{"formula": "tetragonal MnAl2Si", "sg": "P42/mnm", "xc": "r2SCAN meta-GGA", "cell volume per atom [A^3/atom]": 15}
{"formula": "hexagonal SrPtAs", "sg": "P63/mmc", "xc": "r2SCAN+rVV10", "cell volume per atom [A^3/atom]": 23}
{"formula": "tetragonal Ge3Si", "sg": "P-4m2", "xc": "r2SCAN meta-GGA", "cell volume per atom [A^3/atom]": 22}
{"formula": "rhombohedral Ge4Te3Se", "sg": "R3m", "xc": "r2SCAN+rVV10", "cell volume per atom [A^3/atom]": 26}
{"formula": "RbTl3O5", "sg": "Pnma", "xc": "r2SCANh", "cell volume per atom [A^3/atom]": 17}
{"formula": "monoclinic Cu2ScSe3", "sg": "C2/m", "xc": "r2SCAN meta-GGA", "cell volume per atom [A^3/atom]": 21}
{"formula": "spinel iron(II) orthogermanate", "xc": "r2SCANh", "cell volume per atom [A^3/atom]": 11, "observed": "volume = 10.63 Å³/atom (diffraction)"}
{"formula": "monoclinic BiSe4S", "sg": "P2/m", "xc": "rev-vdW-DF2", "cell volume per atom [A^3/atom]": 25}
{"formula": "double perovskite Pr2NiMnO6", "xc": "r2SCAN+U", "cell volume per atom [A^3/atom]": 12}
{"formula": "Al11Se16", "sg": "P-4m2", "xc": "r2SCAN meta-GGA", "cell volume per atom [A^3/atom]": 22}
{"formula": "MoTe2", "sg": "P21/m", "xc": "vdW-DF3-opt2", "cell volume per atom [A^3/atom]": 25, "observed": "MoTe2 (P63/mmc): volume = 24.96 Å³/atom (diffraction)"}
{"formula": "NiAs-type beryllium telluride", "sg": "P63/mmc", "xc": "r2SCAN meta-GGA", "cell volume per atom [A^3/atom]": 19}